First-principles data

1. Sc4SnC2Se (P-6m2): HISS calculated electronic band gap 0.00 eV
2. Li2H6PtO6 (P-3), -1.5% biaxial strain in the (0001) plane: B1WC calculated electronic band gap 4.37 eV
3. beta-Y2Si2O7 (C2/m): vdW-DF3-opt2 calculated electronic band gap 4.72 eV
4. alpha-B (R-3m), at 5 GPa: DD-RSH-CAM calculated electronic band gap 2.01 eV [experimental value: B (phase not stated) at ambient pressure: band gap 1.56 eV]
5. ordered In0.75Ga0.25As (R3m), on the lattice of In3GaP4: hybrid DFT (HSE06) calculated electronic band gap 0.81 eV [experimental value: unstrained In0.75Ga0.25As (alloy, F-43m): band gap 0.57 eV (13 K, photoluminescence)]
6. BeBrI3Zn (P1): TASK calculated electronic band gap 4.88 eV
7. GaB3N2P2 (Imm2): r2SCAN+D4 calculated electronic band gap 1.22 eV
8. TaRuCoMg intermetallic (F-43m): HISS (remark: doubtful) calculated electronic band gap 0.56 eV
9. Ba3Bi2Ca3H3Sb (R32), at 8 GPa: TASK calculated electronic band gap 1.30 eV
10. Rh2AgCu3 intermetallic (P4/mmm), on the lattice of Rh2AgZn3: AM05 calculated electronic band gap 0.00 eV
11. beta-O2Pb, -2.4% biaxial strain in the (100) plane: hybrid DFT (HSE06) calculated electronic band gap 0.82 eV [experimental value: unstrained O2Pb (β, P42/mnm): optical gap 1.7 eV]
12. Hf2SSe5Zr (Cm): evGW0@PBEsol calculated electronic band gap 1.38 eV